Formula & Functional & Remark & top zone-centre optical mode [cm⁻¹] & measured \\
\hline
delafossite cuprous chromite & rVV10 & without LO-TO splitting & 654 & highest zone-centre phonon = 703 cm⁻¹ (3-layer polytype, powder, Raman) \\